Simulation summary

HSE06 hybrid DFT run on tetragonal NaCu2VSe4 in No. 111 finished: calculated E_gap = 1.67 eV
HISS run on orthorhombic PtAuCuIn in No. 22 finished: calculated E_gap = 0.00 eV
WC run on MgCdHgS3 in P3m1 finished: calculated E_gap = 0.72 eV
HSE06 hybrid DFT run on TiPdGe in F-43m finished: calculated E_gap = 1.00 eV
M05-2X run on monoclinic Tl2HSeBr in No. 11, +2.4% biaxial strain in the (001) plane, other dimensions held finished: calculated E_gap = 4.47 eV
WC run on trigonal ScGaAl2N4 in No. 156, at 1.5 GPa finished: calculated E_gap = 3.00 eV
optB86b-vdW run on tetradymite-type Bi2Te2Se (remark: doubtful: the gap is so narrow that the bands may be crossed or inverted) finished: calculated E_gap = 0.12 eV; vs experiment: band gap = 0.3 eV (kawazulite, rhombohedral tetradymite-type, single crystal, 295 K, infrared reflectance with Kramers-Kronig analysis)
BLYP run on orthorhombic Zr6Cr3Ir2Pt in No. 65 finished: calculated E_gap = 0.00 eV
r2SCAN meta-GGA run on monoclinic Sr2AgAuO4 in No. 12 finished: calculated E_gap = 1.03 eV
HSE06 hybrid DFT run on monoclinic SnZnSeTe in No. 6 finished: calculated E_gap = 0.45 eV
HSE06 hybrid DFT run on tetragonal SrZn2SnGe in No. 107 finished: calculated E_gap = 0.00 eV
AM05 run on tetragonal TaAu in No. 129 finished: calculated E_gap = 0.00 eV
r2SCAN meta-GGA run on tetragonal KTaF6 in No. 132, on the lattice of AgTaF6 finished: calculated E_gap = 7.14 eV
evGW0@r2SCAN run on orthorhombic CdPb2S3 in No. 71, +0.8% biaxial strain in the (001) plane finished: calculated E_gap = 1.28 eV
HSE06 hybrid DFT run on triclinic CuPbAsO4 in No. 2 finished: calculated E_gap = 3.30 eV
mBEEF run on tetragonal CuHg2AlSe4 in No. 82, on the lattice of CuHg2AlS4 finished: calculated E_gap = 0.70 eV
HSE06 hybrid DFT run on monoclinic Al2ScPd2 in No. 12 finished: calculated E_gap = 0.00 eV
DFT (PBEsol) run on LaAgCdSb2 in P3m1, +1.5% shear strain between [11-20] and [1-100] finished: calculated E_gap = 0.17 eV
B1WC run on hexagonal Li2Ba2BiAs in No. 187 finished: calculated E_gap = 1.30 eV
HSE06 hybrid DFT run on rhombohedral Pt3Cd in No. 166 finished: calculated E_gap = 0.00 eV
HSE06 hybrid DFT run on Ta7Mo in Cmmm, -0.8% biaxial strain in the (010) plane finished: calculated E_gap = 0.00 eV
HSE06+D3(BJ) run on trigonal TiPt2S3Se3 in No. 156, on the lattice of HfPt2S3Se3 finished: calculated E_gap = 0.16 eV
r2SCAN+SOC run on orthorhombic Cu3TaS2Te2 in No. 35 finished: calculated E_gap = 1.33 eV
GAM run on orthorhombic MoGeSi in No. 43 finished: calculated E_gap = 0.00 eV